First-principles data

According to rVV10, alpha-tin(II) selenide has a volume of 29 A^3/atom. In experiments on SnSe (Fm-3m), the volume is 27.27 Å³/atom (diffraction).